Formula & Symmetry & System & Theory & Volume [Å³/atom] & measured \\
\hline
orthorhombic GaAlN$_2$ & Pmn2$_1$, no. 31 & superlattice, 2/2 stacking & MACE-MPA-0 (machine-learned potential) & 11.2 & - \\
monoclinic Ti$_2$ZrHfSi$_2$Ge$_2$ & Pm, no. 6 & superlattice, 2/2 stacking & PBE & 16.9 & - \\
rhombohedral Nb$_2$S$_2$TeSe & R3m, no. 160 & superlattice, 2/2 stacking & PBE+D3(BJ) & 20.8 & - \\
YNbN2Se & P-6m2 & - & PET-MAD-S 1.6 (machine-learned potential) & 15.7 & - \\
orthorhombic VTi$_2$ZrSi$_4$ & Pmmm, no. 47 & - & PBEsol & 14.6 & - \\
defect chalcopyrite HgGa2S4 & I-4 & - & MACE-MPA-0 (machine-learned potential) & 23.9 & volume 22.21 Å³/atom (diffraction) \\
hexagonal AuTi & P$\bar{6}$m2, no. 187 & superlattice, 1/1 stacking & PBE & 17.5 & AuTi (Pm-3m): volume 17.23 Å³/atom (diffraction) \\
trigonal GaAlAs$_2$ & P3m1, no. 156 & superlattice, 3/3 stacking & GFN1-xTB (tight binding) & 22.8 & - \\